## AlFeMn in P4/nmm, (1 0 0) face, 4.2 Å thick film
DFT-PBEsol results
density of states within about 0.2 eV of the Fermi level: 0.939 states/eV per atom
spin polarisation near the Fermi level: -1.88 %
largest spin moment on one atom: 3.223 μB

## CoAu3Cu2Sn6 in C2/m, (100) surface, 19.4 Å film
DFT-PBEsol results
surface energy: 0.99 J/m²

## PdAuSn6Sb2 in C2
r²SCAN+SOC results
remark: doubtful
density of states within about 0.2 eV of the Fermi level: 0.384 states/eV per atom

## argutite (germania), Rh_Ge defect, 1-in-8 replacement
hybrid DFT (HSE06) results
remark: doubtful
calculated widest gap near the Fermi level: 1.630 eV
expt.: undoped GeO2 (rutile, P42/mnm): band gap 4.68 eV (10 K, optical absorption)

## InPt₅Ge in P4/mmm, Ag_Pt defect (12-fold site), 1-in-20 replacement
HISS results
density of states within about 0.4 eV of the Fermi level: 0.244 states/eV per atom

## PdScP in P31m, Sc_Pd⁰ defect, 27-atom supercell, referenced to the pure elements
DFT (r2SCAN) results
formation energy: 0.89 eV

## NbTa₂SiC₄ in P3m1
PET-MAD-S 1.6 (machine-learned potential) results
remark: without LO-TO splitting
highest zone-center phonon frequency: 804 cm⁻¹

## IrHf₂Si₂ in P4/mbm, (1 0 0) face, 12.4 Å thick film
PET-MAD-S 1.6 (machine-learned potential) results
surface energy: 2.32 J/m²

## Co₂PdGe₂ in P4/mbm, (1 0 0) face, 6.8 Å thick film
DFT (r2SCAN) results
density of states within about 0.2 eV of the Fermi level: 0.662 states/eV per atom
spin polarisation near the Fermi level: -31.32 %
largest spin moment on one atom: 1.764 μB

## AlMn₃Nb₂ in P6₃/mmc
SevenNet-0 (machine-learned potential) results
volume: 14.0 Å³ per atom

## Sn₂Nb in I4/mcm, (1 0 1) face, 10.8 Å thick film
DFT (LDA) results
density of states within about 0.2 eV of the Fermi level: 0.678 states/eV per atom

## ZnCd₂Te₃ in P1, Cu_Zn defect (site 2 of 2), 1-in-4 replacement
DFT-PBEsol results
substitution energy: 1.11 eV

## GaPd₂Sc₂ in Immm, (1 0 0) face, 4.3 Å thick film
AM05 results
work function: 3.76 eV

## Ag₂PtY in I4/mmm
DFT-PBEsol results
volume: 18.2 Å³ per atom

## CuBaGe₃ in I4mm, La_Ba defect, 1-in-5 replacement
DFT-PBEsol results
remark: doubtful
substitution energy: -0.36 eV

## GaCu₄Ge in C2/m, Va_Ga⁰ defect, supercell of 24 atoms
DFT (r2SCAN) results
mean outward shift of the defect site's first shell of neighbours: -0.095 Å
largest shift of a host atom: 0.356 Å

## Al₂Se₃ (aluminum selenide) in P3m1, 2D sheet, number of layers: 2
r²SCAN+rVV10 results
remark: doubtful: the smearing may have much effect on the result
electron affinity: 6.80 eV

## AlGaZn₂La, (100) surface slab, t_film ≈ 10 Å, surface ∥ parent {100}_tet
hybrid DFT (HSE06) results
calculated band gap: 0.00 eV

## cubic tungsten(VI) oxide, Mn_W defect, 1-in-8 replacement
PBEsol0 results
remark: doubtful: the moment doesn't fit the electron count, so bands are partly filled on this k-mesh
calculated widest gap near the Fermi level: 1.153 eV
calculated gap between filled and empty levels: 0.000 eV
net spin moment of the cell: 2.5 μB
largest spin moment on one atom: 2.776 μB
expt.: undoped WO3 (P21/c): band gap 2.75 eV

## CoFe₃Nb₂ in R3̄m
DFT (r2SCAN) results
density of states within about 0.4 eV of the Fermi level: 0.960 states/eV per atom
spin polarisation near the Fermi level: 13.49 %
largest spin moment on one atom: 2.582 μB

## Hf₄GeSi in I422, Ge_Si⁰ defect, supercell of 24 atoms
SCAN+rVV10 results
density of states within about 0.4 eV of the Fermi level: 0.413 states/eV per atom

## La2Ru2Al in Immm
hybrid DFT (HSE06) results
calculated band gap: 0.00 eV

## MoTi₄C₄ in I4/m, (0 0 1) face, 8.6 Å thick film
r²SCAN+SOC results
density of states within about 0.2 eV of the Fermi level: 0.272 states/eV per atom

## Al₃CuNb₂ in P6₃/mmc
HISS results
elastic constant C33: 367.8 GPa
elastic constant C44: 127.2 GPa
Poisson's ratio (Hill average): 0.192